When a neutral Pd antisite on the Pt site (Pd_Pt) in PtPdSi [Pnma] (24-atom cell) is calculated with r2SCAN meta-GGA, the DOS within ~0.4 eV of EF is 0.179 states/eV per atom.
When Au incorporated on the Ir sublattice (Au_Ir) in Y4RuIr [C2/c] (1 in 4) is calculated with optB88-vdW, the DOS within ~0.4 eV of EF is 0.913 states/eV per atom.
We ran r2SCAN meta-GGA on Ba substituting for Cs in Cs2AgAuTe2 [P-6m2] (1 in 8) and found that its lattice constant a is 4.856 Å, its cell length c is 10.79 Å, its mean distance between the dopant and its 12 nearest neighbours is 3.798 Å and its relative variation of the volume per atom is -1.649 %.
We ran r2SCAN meta-GGA on Mn2Fe3Pt3Ni8 [Pm] and found that its DOS within ~0.4 eV of EF is 0.613 states/eV per atom, its spin polarization near EF is -47.18 % and its largest local spin magnetic moment μ_spin is 3.848 Bohr magnetons.
We ran GGA-PBEsol on BaSr2FeO5 [Immm] and found that its DOS within ~0.2 eV of EF is 0.409 states/eV per atom, its spin polarization near EF is -88.56 % and its largest local spin magnetic moment μ_spin is 2.260 Bohr magnetons.
We ran DFT-LDA on a sheet of GeSiS3 [P21/c] (1 layer) and found that its electron affinity is 3.69 eV.
We ran GGA-PBEsol on a (100)-oriented surface of Rb2AgAuH6 [I4/mmm] (11.7 Å film) and found that its surface energy γ is 0.19 J/m^2.
When Re substituting for Mn in W2MnB2 [P4/mbm] (1 in 6) is calculated with DFT-LDA (remark: not the ground state), the DOS within ~0.4 eV of EF is 0.575 states/eV per atom, the spin polarization near EF is 12.76 %, the total spin moment per cell is 9.075 Bohr magnetons and the largest local spin magnetic moment μ_spin is 1.680 Bohr magnetons.
We ran r2SCAN meta-GGA on a (110)-oriented surface of Pt2Pd2Sn [C2/m] (10.2 Å film) and found that its surface energy γ is 1.74 J/m^2.
We ran r2SCAN meta-GGA on a (110)-oriented surface of Ti5In4 [I4/mmm] (7.1 Å film) and found that its mean NN distance is 2.872 Å, its separation of the film's two opposite outermost atomic planes is 5.417 Å and its smallest interatomic separation is 2.820 Å.
We ran EAM (force field) on Zr8Au [I4/mmm] and found that its VRH shear modulus G is 25.12 GPa, its Hill-averaged Young's modulus is 69.28 GPa, its single-crystal elastic constant C11 is 141.1 GPa, its single-crystal elastic constant C12 is 57.56 GPa, its single-crystal elastic constant C13 is 88.12 GPa and its single-crystal elastic constant C33 is 109.0 GPa.
When a neutral vacant O site (Va_O) in SrRh2O6 [P-31m] (27-atom cell) is calculated with r2SCAN+D3(BJ)-ATM, the DOS within ~0.4 eV of EF is 0.425 states/eV per atom, the spin polarization near EF is -50.57 %, the total spin moment per cell is 9.98 Bohr magnetons and the largest local spin magnetic moment μ_spin is 0.876 Bohr magnetons.
We ran vdW-DF-cx on Cs2NbCl4Br2 [I4/mmm] and found that its average volume per atom is 29.6 Å³/atom.
When Co incorporated on the Si sublattice (Co_Si) in Ba3SiO5 [I4/mcm] (1 in 4) is calculated with r2SCAN meta-GGA, the total spin moment per cell is 5 Bohr magnetons and the largest local spin magnetic moment μ_spin is 3.013 Bohr magnetons.
We ran MACE-MPA-0+D3(BJ) (machine-learned potential) on SrCaZnP2 [Cmc21] and found that its lowest ω_opt(Γ) (< 0 if imaginary) is 86.87 1/cm.
When TiS3 [P2_1/m] is calculated with mBEEF, the calculated widest band gap in the vicinity of the Fermi level is 0.625 eV and the calculated energy gap between occupied and unoccupied states is 0.625 eV. Experiment gives it a band gap of 1.07 eV (optical absorption).